First-principles data

[HSE06] cubic LaYPdCu (F-43m, #216) (remark: doubtful: it includes the strain energy of another functional's geometry): enthalpy of formation = -0.56 eV atom⁻¹
[PBEsol] GdPt2Ge2 (P4/nmm), neutral Pt-on-Ge antisite (5-fold site), 30-atom cell: mean radial displacement of the defect's first coordination shell (positive outward) = 0.148 Å, largest displacement of a host atom = 0.187 Å
[HSE06] rhombohedral Cs2Rb2HgBi2 (R-3m, #166), Sb_Bi, 25% Sb-doped: lattice parameter a = 6.467 Å, cell parameter along the c axis = 32.14 Å, mean dopant–nearest-neighbour distance = 2.672 Å, ΔV_atom/V_atom = -1.192 %
[HSE12s] TiS3 (titanium trisulfide), Ti_S^0 (4-fold site) in a sheet, simulation box of 32 atoms: theoretical widest band gap in the vicinity of the Fermi level = 0.804 eV, theoretical HOMO-LUMO energy gap ΔEHL = 0.804 eV, total spin magnetic moment of the cell = 2 μB, highest spin moment of any atom = 0.789 μB
[SevenNet-0 (machine-learned potential)] Ca4PdAg (P4/mcc), (110) surface, 10.4 Å film: surface energy per unit area = 0.33 J m⁻²
[r²SCAN+SOC] tetragonal AuSn5Sb4(100) surface (I4/mmm, #139), film 8.5 angstroms in thickness (remark: doubtful: it includes the strain energy of another functional's geometry): surface energy per unit area = 0.32 J m⁻²
[PBEsol0] rhombohedral Mn3PtS8 (R-3m, #166): theoretical widest band gap in the vicinity of the Fermi level = 0.707 eV, theoretical HOMO-LUMO energy gap ΔEHL = 0.707 eV, highest spin moment of any atom = 3.520 μB
[PBEsol+DMFT] tetragonal ScTiO(110) surface (P4/nmm, #129), film 8.9 angstroms in thickness: long-time d-shell moment in the paramagnet (maximum over sites) = 0.339 μB, largest instantaneous d-shell moment m_inst = 1.673 μB, mass enhancement m*/m = 1.191
[PBEsol] monoclinic La2PtGa (P21/m, #11): atomic volume = 25.6 Å3/atom
[HSE06] Bi2O2BrI, neutral I-on-Br antisite in a sheet, 24-atom cell (remark: doubtful): valence band maximum below the vacuum level = 6.99 eV
[HSE06] Ga2Te5 (I4/m), Cl substituting for Ga, 1 in 8: theoretical widest band gap in the vicinity of the Fermi level = 0.598 eV, theoretical HOMO-LUMO energy gap ΔEHL = 0.000 eV; vs experimental value: Ga2Te5 (I4/m): smallest direct gap 1.36 eV (film, optical absorption corrected for scattering)
[PBEsol] orthorhombic MnAu2Sn6(001) surface (Immm, #71), film 14.3 angstroms in thickness (remark: doubtful): electronic DOS in a window of about ±0.2 eV centered on the Fermi energy = 0.504 states/eV per atom
[PET-OMAD-S (machine-learned potential)] monoclinic Ga3Al2As4Sb (Cm, #8) (remark: without LO-TO splitting): top zone-centre optical mode = 352 cm-1
[rMS-RPBEl] tetragonal HgSb2(110) surface (I41/amd, #141), film 10.3 angstroms in thickness (remark: doubtful: it includes the strain energy of another functional's geometry): surface energy per unit area = 0.39 J m⁻²
[TM] tetragonal SrMgAg (P4/nmm, #129) (remark: doubtful: it includes the strain energy of another functional's geometry): enthalpy of formation = -0.14 eV atom⁻¹
[HSE06] monoclinic AgAuCuSn(001) surface (P21/m, #11), film 10.4 angstroms in thickness (remark: doubtful): vacuum work function = 4.59 eV
[r²SCAN+SOC] A15 V3Pt, Zr_V, sublattice concentration 1/24: electronic DOS in a window of about ±0.4 eV centered on the Fermi energy = 1.113 states/eV per atom
[HSE06] monoclinic MnNi4Si5Ge (Cm, #8): net spin moment = 0.40 Bohr magnetons per atom
[HSE06] monoclinic FrAlPo2 (C2/c, #15): theoretical band gap Eg = 2.13 eV
[r2SCAN] monoclinic CuSnBiSe3(010) surface (P21/m, #11), film 8.1 angstroms in thickness: surface energy per unit area = 0.21 J m⁻²
[r²SCAN+SOC] NbW3Mo8 (Cmmm), (010) surface, 4.7 Å film: theoretical band gap Eg = 0.00 eV
[optB88-vdW] trigonal Sr3TiFe2O9 (P-3m1, #164), V_Sr^0 (site 2 of 2), simulation box of 45 atoms: electronic DOS in a window of about ±0.4 eV centered on the Fermi energy = 0.254 states/eV per atom, spin polarization near EF = -16.49 %, total spin magnetic moment of the cell = 20.52 μB, highest spin moment of any atom = 3.303 μB
[N12] GaAlSe2, Bi substituting for Se (next to 3 Ga) in a sheet, 12.5% Bi: theoretical widest band gap in the vicinity of the Fermi level = 0.965 eV, theoretical HOMO-LUMO energy gap ΔEHL = 0.000 eV
[r2SCAN] BaSrGa2Al2 (P4mm), neutral Ga vacancy (site 1 of 2), 24-atom cell: mean radial displacement of the defect's first coordination shell (positive outward) = -0.096 Å, largest displacement of a host atom = 0.108 Å
[r2SCAN] trigonal MnNi3Ga2 (P-3m1, #164): net spin moment = 0.77 Bohr magnetons per atom
[PBEsol+DMFT] hexagonal Ti3Co2Ga3 (P-62m, #189): long-time d-shell moment in the paramagnet (maximum over sites) = 0.122 μB, largest instantaneous d-shell moment m_inst = 1.613 μB, mass enhancement m*/m = 1.243
[WC] rhombohedral Ga2Al2BAs5 (R3m, #160): theoretical min. direct gap = 0.202 eV
[GAM] ramsdellite TiO2 (Pnma), Lu substituting for Ti, 1 in 8: theoretical HOMO-LUMO energy gap ΔEHL = 0.419 eV
[r2SCAN] RbLiBr2 (Immm), neutral Li vacancy, 40-atom cell: mean radial displacement of the defect's first coordination shell (positive outward) = -0.079 Å, largest displacement of a host atom = 0.426 Å
[PBEsol] MnFe6CoB4 (Cmm2), neutral C interstitial, 36-atom cell: electronic DOS in a window of about ±0.4 eV centered on the Fermi energy = 0.896 states/eV per atom, spin polarization near EF = -1.64 %, total spin magnetic moment of the cell = 31.77 μB, highest spin moment of any atom = 1.945 μB
[PBEsol+SOC] monoclinic CuC4N2H4Cl2 (C2/m, #12), nanosheet, 1L: highest spin moment of any atom = 0.514 μB, largest single-atom μ_orb (magnitude) = 0.022 μB
[HSE06] trigonal Cs3ClBr2(10-10) surface (P-3m1, #164), film 4.3 angstroms in thickness: electron affinity (EA) = 1.37 eV